{"compound": "Al1 Fe2 Ir2 Sn1 Ti2", "space_group": "P-4m2", "system": "uniaxial [110] strain of -3%, laterally clamped", "method": "r2SCAN", "computed bandgap energy [eV]": 0.0}
{"compound": "stannite-type CZGeS", "method": "PBEsol", "onset energy of strong light absorption (abs. coeff. 10/μm) [eV]": 1.453, "reflectivity R(λ = 589 nm) [%]": 26.68, "refractive index at a wavelength of 589 nm": 2.945, "Im(ñ) at 589 nm": 0.710, "refractive index at a wavelength of 193 nm": 2.379, "Im(ñ) at 193 nm": 1.980, "experimental value": "Cu2ZnGeS4 (I-4): refractive index 2.65 (at 886 nm, variable-angle spectroscopic ellipsometry)"}
{"compound": "Ca1 Mg2 Pt1", "space_group": "Cmcm", "method": "HSE06", "computed bandgap energy [eV]": 0.0}
{"compound": "Ba1 O6 Ru1 Ti1", "space_group": "P-31c", "method": "optPBE-vdW", "remark": "doubtful: it includes the strain energy of another functional's geometry", "formation energy from the elements [eV per atom]": -2.3}
{"compound": "Bi1 Sc1 Se3", "space_group": "P-1", "system": "using the ScBiS3 cell parameters", "method": "HSE06", "computed bandgap energy [eV]": 1.6}
{"compound": "CsCl-type PdAl", "system": "uniaxial [111] strain of +1%, laterally clamped", "method": "r2SCAN+rVV10", "near-Fermi-level density of states (DOS, window half-width ≈ 0.2 eV) [states/eV per atom]": 0.300, "mean carrier speed at the Fermi energy [10⁵ m/s]": 10.98, "strain energy E_s [meV/atom]": 1.282, "uniaxial stress σ (positive in tension) [GPa]": 2.967}
{"compound": "Ca1 H4 Ti1", "space_group": "R-3m", "system": "using the SrTiH4 cell parameters", "method": "MACE-MPA-0 (machine-learned potential)", "C44 [GPa]": 39.24, "Voigt-Reuss-Hill Poisson ratio ν_VRH": 0.131, "longitudinal wave velocity of the polycrystalline aggregate [km/s]": 6.054, "polycrystalline transverse sound velocity [km/s]": 3.945, "Θ_D (elastic) [K]": 584.7}
{"compound": "As2 Ca1 Pd2 Sm1", "space_group": "P-3m1", "method": "WC", "near-Fermi-level density of states (DOS, window half-width ≈ 0.2 eV) [states/eV per atom]": 1.369, "spin polarisation near the Fermi level [%]": 72.63, "maximum spin magnetic moment on a single atom [μB]": 5.438}
{"compound": "B2 Mo1 Nb1", "space_group": "Amm2", "method": "RPA@PBEsol", "remark": "doubtful: it includes the strain energy of another functional's geometry", "formation energy from the elements [eV per atom]": -0.7}
{"compound": "Ge1 Hf1 Nb1 Si1", "space_group": "P21/m", "method": "PET-OMat-S (machine-learned potential)", "atomic volume [Å³/atom]": 17}
{"compound": "Cu1 Ru8", "space_group": "I4/mmm", "method": "r2SCAN", "remark": "doubtful: it includes the strain energy of another functional's geometry", "formation energy from the elements [eV per atom]": 0.1}
{"compound": "S8 Sn3 Ti1", "space_group": "P3m1", "system": "+1% [1-100] uniaxial strain", "method": "r2SCAN+D3(BJ)", "atomic volume [Å³/atom]": 22}